TiHfPbMgO₆ [F4̄3m, cubic] by AM05 (remark: without LO-TO splitting) → highest phonon wavenumber at q = 0 (without LO–TO splitting) 872 cm^-1
MoS₂, free-standing 2D crystal, uniaxial strain of -0.8% in the sheet plane, transverse to the shortest primitive vector by GGA-PBEsol → minimum optical phonon frequency ω_min at the Γ point (imaginary modes negative) 285.8 cm^-1
CdI2-type PtSe₂ by LDA → electronic density of states near the Fermi level (within about 0.2 eV) 0.250 states/eV per atom, mean carrier speed at the Fermi energy 4.942 10⁵ m/s
BiRbCs₂F₆ [Fm3̄m, cubic] by LDA → average volume per atom 21.8 A^3/atom; vs expt.: volume = 22.96 Å³/atom (diffraction)
WSeS [P6̄m2, hexagonal] by HSE → calculated min. direct gap 2.059 eV; vs expt.: WSeS (alloy, P63/mmc): optical gap = 1.77 eV (1 layer, micro-photoluminescence peak)
La₂PN [P4/mmm, tetragonal] by GGA-PBE → bulk modulus 81 GPa
Ta₂O₅ [Pmmn, orthorhombic] by MACE-MPA-0+D3(BJ) (machine-learned potential) → average volume per atom 14.1 A^3/atom; vs expt.: Ta2O5 (Pmmm): volume = 12.73 Å³/atom (diffraction)
SnSi₇ [P3m1, trigonal], +2% isotropic strain within the (0001) plane by GFN1-xTB (tight binding) → average volume per atom 23.7 A^3/atom